{"compound": "magnesium beryllium oxide (MgBeO2)", "space_group": "P3m1, No. 156", "system": "uniaxial [1-100] strain of +1%", "method": "GW (G0W0@PBE)", "calculated Eg [eV]": 6.97}
{"compound": "beta-MoSi2", "method": "PBE", "remark": "doubtful: the gap is so narrow that the bands may be crossed or inverted", "calculated Eg [eV]": 0.05}
{"compound": "diamond cubic Si", "space_group": "Fd-3m", "experiment": "band gap = 1.17 eV (0 K)", "method": "GW (G0W0@PBE)", "calculated Eg [eV]": 1.10}
{"compound": "BaSrZr2O6", "space_group": "P4/mmm", "method": "r2SCAN", "calculated Eg [eV]": 3.79}
{"compound": "Zn6SeTe5", "space_group": "P-3m1, No. 164", "method": "PBEsol", "cell parameter a [Å]": 3.929, "lattice parameter c [Å]": 19.62, "volumetric mass density [g cm⁻³]": 7.022, "average nearest-neighbor distance [Å]": 2.775}
{"compound": "Al5GaP6", "space_group": "P31m", "system": "+1.6% biaxial strain in the (0001) plane, other dimensions held", "method": "GFN1-xTB (tight binding)", "min. optical phonon freq. at Γ (imag. as negative) [cm⁻¹]": 89.86}
{"compound": "lutetium zinc sulfide (Lu2ZnS4)", "space_group": "Fd-3m, No. 227", "experiment": "Lu2ZnS4 (olivine type, Pnma): band gap = 3.7 eV", "method": "LAK", "calculated Eg [eV]": 1.51}
{"compound": "beryllium tantalum vanadium carbide (Be2TaVC2)", "space_group": "P-6m2, No. 187", "system": "(10-10) biaxial strain, ε = -0.75%", "method": "PBEsol", "cell volume per atom [Å3/atom]": 8.5}
{"compound": "lithium ruthenium phosphide (LiRuP)", "space_group": "P-62m, No. 189", "method": "PET-OMat-S (machine-learned potential)", "remark": "without LO-TO splitting", "ω_max(Γ) [cm⁻¹]": 496}
{"compound": "Hf4Ru2BN", "space_group": "P-3m1, No. 164", "method": "MACE-MPA-0 (machine-learned potential)", "elastic stiffness c44 [GPa]": 49.67, "Poisson's ratio νH in the Hill approximation": 0.335, "vL (polycrystal) [km/s]": 4.134, "polycrystalline shear wave velocity [km/s]": 2.062, "Debye temperature from elastic constants [K]": 276.8}
{"compound": "lanthanum tantalum oxide (LaTaO4)", "space_group": "P-4m2, No. 115", "method": "PBEsol", "formation energy per atom [eV atom⁻¹]": -3.02}
{"compound": "lanthanum scandium oxide (LaScO3)", "space_group": "P3m1, No. 156", "method": "PBE", "remark": "without LO-TO splitting", "ω_max(Γ) [cm⁻¹]": 570}
{"compound": "GaAl2AsSb2", "space_group": "P3m1", "system": "-1% biaxial strain in the (11-20) plane", "method": "PBE", "strain perpendicular to the (11-20) plane [%]": 0.612}
{"compound": "lead zirconium titanium oxide (Pb3ZrTi2O9)", "space_group": "Cmm2, No. 35", "method": "RPBE", "calculated Eg [eV]": 2.35}
{"compound": "Pb3Cu3Sb2WO14", "space_group": "P321, No. 150", "method": "PBE", "maximum atom-resolved spin moment [μ_B]": 0.605}
{"compound": "cubic SrNbO3", "method": "PBE", "min. optical phonon freq. at Γ (imag. as negative) [cm⁻¹]": 89.85}
{"compound": "GeBiSbS4", "system": "freestanding sheet", "method": "r2SCAN", "remark": "doubtful", "valence band maximum below the vacuum level [eV]": 6.23}
{"compound": "AlGaAsP", "space_group": "Pmm2, No. 25", "system": "(010) biaxial strain, ε = -2.4%", "method": "r2SCAN", "cell parameter a [Å]": 3.841, "b-axis length [Å]": 3.994, "lattice parameter c [Å]": 10.87, "volumetric mass density [g cm⁻³]": 4.035, "average nearest-neighbor distance [Å]": 2.368, "shortest As–neighbor distance in the first coordination shell [Å]": 2.402}
{"compound": "BaSrAu10 intermetallic", "space_group": "P6/mmm, No. 191", "system": "uniaxial [0001] strain of +0.8%", "method": "PBEsol", "remark": "doubtful: the k-mesh, or the interpolation on it, may be too coarse", "cell parameter a [Å]": 5.617, "lattice parameter c [Å]": 9.247, "average nearest-neighbor distance [Å]": 2.886, "shortest Au–neighbor distance in the first coordination shell [Å]": 2.809, "d_max from Au to its first coordination shell [Å]": 2.834}
{"compound": "B3NP2", "space_group": "P3m1, No. 156", "method": "GFN1-xTB (tight binding)", "CBM effective mass [m_e]": 0.49}
{"compound": "Cd8S4Se3Te", "space_group": "Pm", "system": "+2% uniaxial strain along [001]", "method": "PBE", "d_max from Cd to its first coordination shell [Å]": 2.850, "average transverse strain [%]": -0.608}
{"compound": "cadmium mercury zinc selenide (Cd2HgZnSe4)", "space_group": "Cm, No. 8", "system": "(001) biaxial strain, ε = -1%", "method": "Stillinger-Weber (force field)", "energy relative to the unstrained structure [meV per atom]": 1.657, "mean in-plane stress σ∥ (positive = tensile) [GPa]": -1.004}
{"compound": "Fe4CoNi intermetallic", "space_group": "Amm2, No. 38", "system": "+1.5% shear deformation between [010] and [100]", "method": "PBE", "magnetization M [μ_B/atom]": 2.17}
{"compound": "hafnium telluride (HfTe2)", "space_group": "P-3m1, No. 164", "experiment": "a = 3.951, c = 6.658 Å", "method": "PBE+D3(BJ)", "volumetric mass density [g cm⁻³]": 8.408, "average nearest-neighbor distance [Å]": 2.870, "cell parameter a [Å]": 3.882, "lattice parameter c [Å]": 6.564, "average distance from the Hf site to its 6 nearest neighbors [Å]": 2.870}